Computed values

zinc blende ZnS(110), 3.9 Å slab by HSE06@PBE => computed band gap 3.94 eV [measured: bulk ZnS (zincblende, F-43m): band gap = 3.66 eV (300 K)]
ordered Si0.5Ge0.5(010) (Amm2), H-terminated 9.9 Å slab by hybrid DFT (HSE06) => E_vac − E_CBM 3.19 eV
face-centered cubic Au, neutral gold vacancy, 27-atom cell, μi = μi(pure element) by EAM (force field) => ΔEf 1.07 eV [measured: Au (Fm-3m): vacancy formation energy = 0.94 eV (monovacancy formation enthalpy, quenching)]
alpha-PbO (P4/nmm) by DFT-LDA => computed Eg^dir 2.138 eV [measured: smallest direct gap = 2.84 eV (300 K, optical absorption)]